{"formula": "SrBaNaO6At", "sg": "F-43m", "xc": "HSE06 hybrid DFT", "volume [Å³/atom]": 14.8}
{"formula": "Al2Ga3InN6", "sg": "C222", "case": "-3% biaxial strain in the (001) plane, other dimensions held", "xc": "r2SCAN meta-GGA", "static dielectric constant": 8.9}
{"formula": "NiCuAg2Co2", "sg": "C2/m", "xc": "DFT-LDA", "density of states within about 0.4 eV of the Fermi level [states/eV per atom]": 1.069, "spin polarisation near the Fermi level [%]": -64.65, "largest spin moment on one atom [μB]": 1.655}
{"formula": "WSnSe4", "sg": "Cm", "xc": "r2SCAN meta-GGA", "density of states within about 0.2 eV of the Fermi level [states/eV per atom]": 0.355}
{"formula": "iron distannide", "sg": "I4/mcm", "xc": "SCAN+rVV10", "remark": "doubtful", "volume [Å³/atom]": 18.8, "experiment": "volume = 18.92 Å³/atom (295 K, diffraction)"}
{"formula": "ilmenite-type calcium stannate", "case": "-3% biaxial strain in the (0001) plane", "xc": "GLLB-SC", "remark": "doubtful", "hole mass (harmonic mean over directions) [m_e]": 2.779}
{"formula": "Sn2Cu2YCa", "sg": "P-3m1", "xc": "AM05", "volume [Å³/atom]": 21.7}
{"formula": "Zn4Ag4Li", "sg": "I4/mmm", "xc": "MACE-MPA-0 (machine-learned potential)", "bulk modulus [GPa]": 70}
{"formula": "rock-salt cerium monosulfide", "xc": "PET-OMat-S (machine-learned potential)", "longitudinal speed of sound in a polycrystal [km/s]": 4.542, "transverse speed of sound in a polycrystal [km/s]": 2.569, "elastic Debye temperature [K]": 298.7}
{"formula": "HfRu4Zn2Ge", "sg": "P4/mmm", "xc": "r2SCAN meta-GGA", "formation energy [eV/atom]": -0.31}
{"formula": "MoHf4N3", "sg": "P6_3/mmc", "xc": "LAK", "remark": "doubtful: it includes the strain energy of another functional's geometry", "formation energy [eV/atom]": -1.30}
{"formula": "Ge2SnC2", "sg": "Imm2", "xc": "rev-vdW-DF2", "density of states within about 0.2 eV of the Fermi level [states/eV per atom]": 0.232}